Calculations on ordered ZnS₀.₅Se₀.₅ (space group P4̄m2) with SevenNet-l3i5 (machine-learned potential) yield a V/N of 21.9 A^3/atom. Calculations on Fe₂NiPt (space group Pmmm) with SevenNet-l3i5 (machine-learned potential) (remark: doubtful: it relaxed to a cell whose proportions differ from the given one's by over 8%) yield a V/N of 12.8 A^3/atom. When TiSe (Pnma) is measured, the volume is 17.56 Å³/atom (diffraction). With PET-OMat-S (machine-learned potential), we obtain for titanium monoselenide (space group Pnma) a V/N of 17.6 A^3/atom. With DFT-PBEsol, we obtain for CoCu₂Pt₂RuTi₂ (space group Pmmm) (superlattice with a 1 + 1 repeat) a V/N of 13.1 A^3/atom. Measurements on WSi2 (I4/mmm) find a volume of 13.48 Å³/atom (diffraction). Calculations on tetragonal WSi2 (space group I4/mmm) with PET-OMAD-S (machine-learned potential) yield a V/N of 13.4 A^3/atom. In the lab, GaAs (F-43m) shows a volume of 22.59 Å³/atom (diffraction). With DFT-r2SCAN, we obtain for zinc-blende gallium(III) arsenide (space group F4̄3m) a V/N of 22.7 A^3/atom. Calculations on BrCl₂CsSn perovskite (space group P4/mmm) with PET-OMat-S (machine-learned potential) yield a V/N of 37.5 A^3/atom. With SevenNet-0 (machine-learned potential), we obtain for CPb₂Sn (space group P6₃mc) a V/N of 26.7 A^3/atom.